{"compound": "AuN2", "space_group": "Fmmm, No. 69", "method": "rev-vdW-DF2", "density of states N(E) averaged over approximately E_F ± 0.2 eV [states/eV per atom]": 0.662, "⟨v_F⟩ [10⁵ m/s]": 3.782}
{"compound": "InN2Sc", "space_group": "Pm, No. 6", "system": "under uniaxial strain of +3% in the [100] direction, other dimensions fixed", "method": "PET-OMat-S (machine-learned potential)", "ΔE vs. the undeformed cell [meV atom⁻¹]": 10.80, "σ (uniaxial, tension positive) [GPa]": 9.149}
{"compound": "osarsite (AsOsS)", "method": "DFT-PBEsol", "volume per atom [Å³ per atom]": 16.2}
{"compound": "Co4FePt3", "space_group": "I4/mmm", "system": "+1% biaxial strain in the (001) plane", "method": "DFT-PBE", "remark": "doubtful", "spin polarisation near the Fermi level [%]": -72.18, "ΔE vs. the undeformed cell [meV atom⁻¹]": 2.188}
{"compound": "C2HfSi", "space_group": "P63mc, No. 186", "method": "DFT (LDA)", "formation enthalpy [eV atom⁻¹]": -0.01}
{"compound": "MnPd2", "space_group": "Pnma, No. 62", "system": "(001) biaxial strain, ε = +2%", "method": "DFT-r2SCAN", "density of states N(E) averaged over approximately E_F ± 0.4 eV [states/eV per atom]": 0.356, "highest spin moment of any atom [Bohr magnetons]": 4.105, "measured": "unstrained MnPd2 (orthorhombic, Pnma): ordered moment 4 μB (powder, for Mn, sample with 32 at% Mn, neutron diffraction)"}
{"compound": "LaRhSn3", "space_group": "I4mm, No. 107", "method": "rev-vdW-DF2", "formation enthalpy [eV atom⁻¹]": -0.53}
{"compound": "CuRu", "space_group": "P-6m2, No. 187", "method": "DFT-PBEsol", "remark": "without LO-TO splitting", "highest-frequency Γ mode without LO–TO splitting [cm⁻¹]": 263}
{"compound": "Ti", "space_group": "P6/mmm, No. 191", "method": "RPBE", "density of states N(E) averaged over approximately E_F ± 0.2 eV [states/eV per atom]": 0.924, "⟨v_F⟩ [10⁵ m/s]": 2.352}
{"compound": "cubic PbTiO3", "space_group": "Pm-3m", "system": "on the lattice of BaTiO3", "method": "GW (G0W0@PBE)", "calculated bandgap [eV]": 2.80}
{"compound": "Ga2In3N4As", "space_group": "Imm2", "method": "MACE-MPA-0 (machine-learned potential)", "formation enthalpy [eV atom⁻¹]": -0.09}
{"compound": "BiNi2SbY2", "space_group": "R3m, No. 160", "method": "DFT-PBEsol", "remark": "doubtful: the gap is so narrow that the bands may be inverted", "electron effective mass m* [m0]": 0.73}
{"compound": "Sc2MnSe4", "space_group": "Fd-3m", "system": "-4.5% uniaxial strain along [001], other dimensions held", "method": "DFT-PBEsol", "net magnetization [μB per atom]": 0.71, "measured": "unstrained Sc2MnSe4 (Fd-3m): saturation moment per atom 0.6786 μB (single crystal, in a saturating field, 0.5 K, pulsed-field magnetization to 23 T)"}
{"compound": "Fe", "space_group": "Fm-3m", "method": "WC+SOC", "remark": "doubtful", "density of states N(E) averaged over approximately E_F ± 0.2 eV [states/eV per atom]": 1.620, "⟨v_F⟩ [10⁵ m/s]": 3.707}
{"compound": "YScN2", "space_group": "P-3m1", "method": "PET-OMat-S (machine-learned potential)", "bulk modulus B [GPa]": 171}
{"compound": "HfN2Ti", "space_group": "P-3m1, No. 164", "method": "DFT-PBE", "remark": "doubtful: it includes the strain energy of another functional's geometry", "formation enthalpy [eV atom⁻¹]": -1.42}
{"compound": "BGa6Si2", "space_group": "P-62m, No. 189", "method": "DFT-r2SCAN", "formation enthalpy [eV atom⁻¹]": 0.44}
{"compound": "Cl3Cr", "system": "atomically thin sheet, strained +1.5% along both in-plane axes", "method": "SevenNet-l3i5 (machine-learned potential)", "remark": "without LO-TO splitting", "highest-frequency Γ mode without LO–TO splitting [cm⁻¹]": 374}
{"compound": "L12 PdPt3", "method": "DFT (LDA)", "remark": "without LO-TO splitting", "highest-frequency Γ mode without LO–TO splitting [cm⁻¹]": 220}
{"compound": "tetragonal H2Ti", "method": "DFT-PBE", "density of states N(E) averaged over approximately E_F ± 0.2 eV [states/eV per atom]": 0.450}
{"compound": "C3GeSi4", "space_group": "Amm2, No. 38", "system": "uniaxial strain ε = +1.6% along [010]", "method": "optB88-vdW", "density of states N(E) averaged over approximately E_F ± 0.2 eV [states/eV per atom]": 0.102}
{"compound": "RuIrO4", "space_group": "P-421m", "system": "+3% biaxial strain in the (110) plane, other dimensions held", "method": "DFT-r2SCAN", "density of states N(E) averaged over approximately E_F ± 0.4 eV [states/eV per atom]": 0.493, "ΔE vs. the undeformed cell [meV atom⁻¹]": 41.91, "mean biaxial stress (tension positive) [GPa]": 19.93}
{"compound": "Sn2CGe", "space_group": "P-4m2", "method": "DFT-PBEsol", "formation enthalpy [eV atom⁻¹]": 0.63}
{"compound": "CdMnO3", "space_group": "I4/mcm", "method": "DFT-r2SCAN", "remark": "doubtful: it includes the strain energy of another functional's geometry", "formation enthalpy [eV atom⁻¹]": -1.64}
{"compound": "SrAlGeH", "space_group": "P3m1", "method": "DFT-PBE", "elastic tensor component C33 [GPa]": 62.45, "elastic tensor component C44 [GPa]": 36.01, "ν_H": 0.183, "longitudinal sound velocity v_l (polycrystalline) [km/s]": 5.011, "transverse wave speed c_T in a polycrystalline solid [km/s]": 3.121, "θ_D from the mean sound velocity [K]": 377.2}
{"compound": "NiO6Pb2W", "space_group": "I4/m, No. 87", "method": "DFT-PBE", "highest spin moment of any atom [Bohr magnetons]": 1.604}
{"compound": "Na2Nb2O3Se3", "space_group": "R3", "method": "DFT-HSE06", "calculated direct gap E_g,dir [eV]": 1.485}
{"compound": "HfSSe", "system": "atomically thin sheet", "method": "DFT-PBEsol", "VBM depth below vacuum [eV]": 5.83}
{"compound": "N3Nb2Ti", "space_group": "P-3m1, No. 164", "method": "DFT-PBEsol", "remark": "doubtful: the k-mesh, or the interpolation on it, may be too coarse", "density of states N(E) averaged over approximately E_F ± 0.2 eV [states/eV per atom]": 0.466}
{"compound": "Ag2CuSb", "space_group": "Pmm2, No. 25", "method": "DFT-PBE", "density of states N(E) averaged over approximately E_F ± 0.2 eV [states/eV per atom]": 0.266}
{"compound": "GeCl2", "space_group": "P-3m1", "method": "DFT-PBEsol", "calculated bandgap [eV]": 2.26}
{"compound": "CdHg2S4Zn", "space_group": "Cm, No. 8", "system": "shear strain of +4.5% between the [010] and [100] directions", "method": "Stillinger-Weber (force field)", "ΔE vs. the undeformed cell [meV atom⁻¹]": 3.315, "shear stress component [GPa]": 1.005}